First-principles data

revPBE gives AlN (space group F-43m) an atomic volume of 10.9 Å³/atom. In experiments on AlN (P63mc), the volume is 10.43 Å³/atom (diffraction).
rev-vdW-DF2 predicts that zinc-blende GaSb (space group F-43m) has an atomic volume of 30.2 Å³/atom.
DFT (LDA) gives Sn2GeTe3 (space group C2/m) an atomic volume of 28.6 Å³/atom.
DFT (PBEsol) gives GeFe2O4 (space group Fd-3m) an atomic volume of 10.4 Å³/atom. In experiments on it, the volume is 10.63 Å³/atom (diffraction).
PET-MAD-S 1.6 (machine-learned potential) predicts that Cd4Te3Se (space group P-43m) has an atomic volume of 33.6 Å³/atom.
DFT (PBEsol) gives Sn7PbS2Se2Te4 (space group P1) an atomic volume of 28.1 Å³/atom.
DFT (PBEsol) gives AgBiCr2O8 (space group I-4) an atomic volume of 12.2 Å³/atom. In the lab, it shows a volume of 12.94 Å³/atom (diffraction).
PW91 predicts that SnSi3 (space group Fmm2) has an atomic volume of 25.3 Å³/atom.
DFT (PBE) gives ε-Ag3Sn (space group Pmmn) an atomic volume of 19.5 Å³/atom. When it is measured, the volume is 18.49 Å³/atom (diffraction).
MACE-MPA-0+D3(BJ) (machine-learned potential) predicts that YTaO4 (space group P21) has an atomic volume of 12.0 Å³/atom. Measurements on YTaO4 (P2/c) find a volume of 12.25 Å³/atom (diffraction).
vdW-DF-cx gives Ge3N4 (space group I-43d) an atomic volume of 11.5 Å³/atom.
MACE-MPA-0 (machine-learned potential) predicts that TaWGe2Si2 (space group Cm) has an atomic volume of 14.9 Å³/atom.